{"formula": "EuO4Sb", "sg": "#13", "xc": "the Hubbard-I limit (on PBEsol, with multiplets scaled to measurement)", "charge-transfer energy from the filled bands to the 4f shell [eV]": 3.4, "valence of the lanthanide in the Hubbard-I limit": 3}
{"formula": "LaEuO2Se", "sg": "Cmcm", "xc": "the Hubbard-I limit (on PBEsol, with multiplets scaled to measurement)", "charge-transfer energy from the filled bands to the 4f shell [eV]": 2.3, "valence of the lanthanide in the Hubbard-I limit": 3}
{"formula": "Eu2HfO5", "sg": "Imm2", "xc": "the Hubbard-I limit (on PBEsol, with multiplets scaled to measurement)", "charge-transfer energy from the filled bands to the 4f shell [eV]": 3.2, "valence of the lanthanide in the Hubbard-I limit": 3}
{"formula": "Sr2EuSbO6", "sg": "Fm-3m", "xc": "the Hubbard-I limit (on PBEsol, with multiplets scaled to measurement)", "charge-transfer energy from the filled bands to the 4f shell [eV]": 3.6, "valence of the lanthanide in the Hubbard-I limit": 3}
{"formula": "Bi3Cl4EuO4", "sg": "#25", "xc": "the Hubbard-I limit (on PBEsol, with multiplets scaled to measurement)", "charge-transfer energy from the filled bands to the 4f shell [eV]": 2.7, "valence of the lanthanide in the Hubbard-I limit": 3}
{"formula": "beta-O7Si2Yb2", "xc": "the Hubbard-I limit (on PBEsol, with multiplets scaled to measurement)", "charge-transfer energy from the filled bands to the 4f shell [eV]": 4.3, "valence of the lanthanide in the Hubbard-I limit": 3}
{"formula": "YbAl2O4Cl", "sg": "P4/mmm", "xc": "the Hubbard-I limit (on PBEsol, with multiplets scaled to measurement)", "charge-transfer energy from the filled bands to the 4f shell [eV]": 3.5, "valence of the lanthanide in the Hubbard-I limit": 3}
{"formula": "Yb3O4Br", "sg": "Cmcm", "xc": "the Hubbard-I limit (on PBEsol, with multiplets scaled to measurement)", "charge-transfer energy from the filled bands to the 4f shell [eV]": 3.9, "valence of the lanthanide in the Hubbard-I limit": 3}